Computed values

## V2Al (P42/mnm)
PBE results
remark: without LO-TO splitting
top optical phonon: 462 cm⁻¹

## Co2GeSi (P21)
PET-MAD-S 1.6+D3(BJ) (machine-learned potential) results
remark: without LO-TO splitting
top optical phonon: 434 cm⁻¹

## hcp Co (P63/mmc), +2.4% biaxial strain in the (0001) plane
MEAM (force field) results
remark: without LO-TO splitting
top optical phonon: 269 cm⁻¹

## CdHF (F-43m)
PBEsol results
remark: without LO-TO splitting
top optical phonon: 557 cm⁻¹

## CdGeBr6 (R3), on the lattice of CdSnBr6
PBE+D3(BJ) results
remark: without LO-TO splitting
top optical phonon: 218 cm⁻¹

## SnGeSi2O8 (Pm)
SevenNet-l3i5 (machine-learned potential) results
remark: without LO-TO splitting
top optical phonon: 872 cm⁻¹

## LaRuFe2O6 (R3)
PET-OMat-S (machine-learned potential) results
remark: without LO-TO splitting
top optical phonon: 561 cm⁻¹

## CdZnTe2 (R3m)
WC results
remark: without LO-TO splitting
top optical phonon: 182 cm⁻¹

## Li3PbGaTe4 (P-43m)
BLYP results
remark: without LO-TO splitting
top optical phonon: 299 cm⁻¹

## HfSnSi2O8 (Pmmm)
PBEsol results
remark: without LO-TO splitting
top optical phonon: 926 cm⁻¹

## In2TeN (R-3m)
SevenNet-0 (machine-learned potential) results
remark: without LO-TO splitting
top optical phonon: 121 cm⁻¹

## CuPt-ordered InGaP2 (R3m), at 3 GPa
PET-OMat-S+D3(BJ) (machine-learned potential) results
remark: without LO-TO splitting
top optical phonon: 373 cm⁻¹
measured: InGaP2 (alloy, F-43m) at ambient pressure: highest zone-centre phonon = 372 cm⁻¹ (infrared transmission)

## w-BN, +1% biaxial strain in the (11-20) plane
PBEsol results
remark: without LO-TO splitting
top optical phonon: 1103 cm⁻¹
measured: unstrained BN (hexagonal, AA' stacking, P63/mmc): highest zone-centre phonon = 1367 cm⁻¹ (infrared spectroscopy)

## Al8As7Sb (Pm), +2% biaxial strain in the (001) plane, other dimensions held
PBEsol results
remark: without LO-TO splitting
top optical phonon: 353 cm⁻¹

## Ag3Sb (Pmm2)
PET-OMat-S (machine-learned potential) results
remark: without LO-TO splitting
top optical phonon: 132 cm⁻¹

## In2PAs (P3m1)
SevenNet-0 (machine-learned potential) results
remark: without LO-TO splitting
top optical phonon: 308 cm⁻¹